hexagonal cadmium telluride was studied in PBE+D3, where its single-crystal elastic constant C33 equals 65.94 GPa, its single-crystal elastic constant C44 equals 9.94 GPa, its polycrystalline Poisson's ratio ν (Hill average) equals 0.365, its longitudinal wave velocity of the polycrystalline aggregate equals 3.115 km/s, its shear sound speed (polycrystalline) equals 1.438 km/s and its Debye temperature Θ$_D$ from the average sound velocity equals 147.3 K. Measurements on CdTe (zincblende, F-43m) find a Poisson's ratio of 0.41, a longitudinal speed of sound of 3.35 km/s, a transverse speed of sound of 1.7 km/s (300 K) and a Debye temperature of 160 K (calorimetric, low-temperature limit).
CaPdH$_3$ (space group Pm$\bar{3}$m, No. 221) (on the lattice of CaNiH3) was studied in PBE (remark: doubtful), where its density of states within about 0.2 eV of the Fermi energy equals 0.128 states/eV per atom.
BaTaO$_3$ (space group Pm$\bar{3}$m, No. 221) was studied in revPBE, where its volume per atom equals 14.2 A^3/atom.
ordered In$_{0.5}$Ga$_{0.5}$S (space group R3m, No. 160) was studied in r2SCAN+D3(BJ), where its bulk elastic modulus equals 38 GPa.
Within PBEsol, corundum V2O3 (space group R-3c) (at 15 GPa) is found to have a total DOS at the Fermi energy of 0.308 states/eV per atom and a spin polarisation in the vicinity of the Fermi level of 1.22 %.
Within PBE, ordered Ta$_{0.5}$Nb$_{0.5}$ (space group P4/nmm, No. 129) (P4/nmm order with 25% unlike pairs) is found to have a volume per atom of 18.2 A^3/atom.
Within MACE-MPA-0 (machine-learned potential), BaHfSe2 (space group R3m) (remark: without LO-TO splitting) is found to have a highest phonon wavenumber at q = 0 (without LO–TO splitting) of 184 cm^-1.
Within GLLB-SC, PtS2 (space group Fd-3m) (on the lattice of SnS2) is found to have a computed electronic band gap of 1.98 eV. As measured, unstrained PtS2 (P-3m1) has a band gap of 0.95 eV (layer-type structure).
Within PBE0, KAgBr$_2$ (space group P$\bar{3}$m1, No. 164) (at 3 GPa) is found to have a computed electronic band gap of 3.87 eV.
Within MACE-MPA-0 (machine-learned potential), AlB2-type HfB2 (space group P6/mmm) is found to have a G$_H$ of 228.4 GPa, a Young's modulus E in the Hill approximation of 521.2 GPa, a single-crystal elastic constant C11 of 546.5 GPa, a single-crystal elastic constant C12 of 75.49 GPa, a single-crystal elastic constant C13 of 129.5 GPa and a single-crystal elastic constant C33 of 421.2 GPa. Experimentally, HfB2 (P6/mmm) has a shear modulus of 236 GPa (hexagonal, average shear modulus) and a Young's modulus of 500 GPa (AlB2 type).
ordered Sn$_{0.375}$Si$_{0.625}$ (space group Cmm2, No. 35) (-1% uniaxial strain along [100]) was studied in LDA, where its volume per atom equals 23.9 A^3/atom.
Within r2SCAN, ordered PbS$_{0.5}$Te$_{0.5}$ (space group Pmm2, No. 25) (+1.5% biaxial strain in the (100) plane) is found to have a lattice parameter a of 4.367 angstrom, a b lattice parameter of 6.376 angstrom, a c-axis length of 4.677 angstrom, a mass density of 7.319 g/cm3, an average distance from each atom to its closest neighbor of 2.978 angstrom and a shortest bond length from S to its first coordination sphere of 2.823 angstrom.
MnZn$_3$P$_2$O$_9$ (space group C2/m, No. 12) was studied in r2SCAN, where its maximum site-projected spin moment equals 4.600 μB.
Within LDA, ordered GeS$_{0.25}$Se$_{0.75}$ (space group P$\bar{1}$, No. 2) (remark: doubtful: it includes the strain energy of another functional's geometry) is found to have an energy per atom referenced to the Pm atomic arrangement of -0.382 meV/atom.
NiTlFeO$_4$ (space group Pnma, No. 62) was studied in PBE+U, where its net spin moment equals 0.00 Bohr magnetons per atom.
cubic cesium lead fluoride was studied in PET-MAD-S 1.6 (machine-learned potential), where its bulk elastic modulus equals 43 GPa.
TiHfC2 (space group P63mc) was studied in PBEsol, where its mass density equals 8.219 g/cm3, its average distance from each atom to its closest neighbor equals 2.048 angstrom, its lattice parameter a equals 3.647 angstrom, its c-axis length equals 8.784 angstrom and its mean bond length between the Hf site and its 4 nearest neighbours equals 2.192 angstrom.
Within PBE+D3, LiAuO (space group I4/mmm, No. 139) (remark: without LO-TO splitting) is found to have a highest phonon wavenumber at q = 0 (without LO–TO splitting) of 681 cm^-1.
cubic lithium bismuthide was studied in PBE, where its G$_H$ equals 21.23 GPa, its Young's modulus E in the Hill approximation equals 50.95 GPa, its single-crystal elastic constant C11 equals 38.72 GPa, its single-crystal elastic constant C12 equals 23.14 GPa and its single-crystal elastic constant C44 equals 40.39 GPa.
Within PBE, RuFe3Si4 (space group R3) (-1% biaxial strain in the (0001) plane) is found to have a strain energy per atom of 3.347 meV/atom and a mean in-plane normal stress in the tension-positive convention of -4.545 GPa.
GeSb2Se2Te2 (space group Imm2) (at 2 GPa) was studied in LDA, where its computed electronic band gap equals 0.00 eV.
Sr$_4$Bi$_3$ (space group I$\bar{4}$3d, No. 220) (+2.4% shear strain between [110] and [001]) was studied in PBE, where its strain energy per atom equals 0.615 meV/atom and its shearing stress (τ) equals 0.239 GPa.
ZnSiN2 (space group R-3m) was studied in GW (G₀W₀@PBE), where its computed min. direct gap equals 4.038 eV.
ilmenite-type lithium niobate (space group R$\bar{3}$, No. 148) (-2.25% biaxial strain in the (0001) plane, other dimensions held) was studied in HSE06@PBE, where its computed electronic band gap equals 5.83 eV. Experimentally, unstrained LiNbO3 (R3c) has a band gap of 3.88 eV (UV absorption edge).
Within PBEsol, Sn$_2$P (space group I4$_1$/amd, No. 141) (+1.5% biaxial strain in the (001) plane) is found to have a lattice parameter a of 5.565 angstrom, a c-axis length of 8.994 angstrom, a mass density of 6.401 g/cm3, an average distance from each atom to its closest neighbor of 2.729 angstrom, a shortest bond length from Sn to its first coordination sphere of 2.729 angstrom and a distance from Sn to its farthest first-shell neighbor of 3.066 angstrom.
Zr$_2$Nb$_3$N$_5$ (space group R$\bar{3}$m, No. 166) (at 1.5 GPa) was studied in PBE (remark: doubtful), where its density of states within about 0.2 eV of the Fermi energy equals 0.464 states/eV per atom.
Within Tersoff (force field), gallium nitride (GaN) (+1.5% biaxial strain in the (0001) plane) is found to have a lowest optical-branch frequency at the BZ center (negative for an imaginary mode) of 151.8 cm^-1.
ordered Ge$_{0.5}$Sn$_{0.5}$O$_2$ (space group Cmmm, No. 65) (+3% uniaxial strain along [010]) was studied in LDA, where its computed min. direct gap equals 0.778 eV.
Hg$_3$Zn$_3$S$_5$Se (space group P3m1, No. 156) was studied in GLLB-SC, where its computed min. direct gap equals 1.173 eV.
Within PBE+D3(BJ), Sn$_2$Pt$_2$S$_7$Se (space group Cm, No. 8) (+3% uniaxial strain along [100]) is found to have a volume per atom of 21.4 A^3/atom.
Within SevenNet-0 (machine-learned potential), BaHfFe2Si2 (space group P4mm) is found to have a lowest optical-branch frequency at the BZ center (negative for an imaginary mode) of 68.67 cm^-1.
Within SevenNet-0 (machine-learned potential), Sr$_2$RuTaO$_6$ (space group P4/mmm, No. 123) (+0.8% biaxial strain in the (001) plane) is found to have a volume per atom of 13.3 A^3/atom.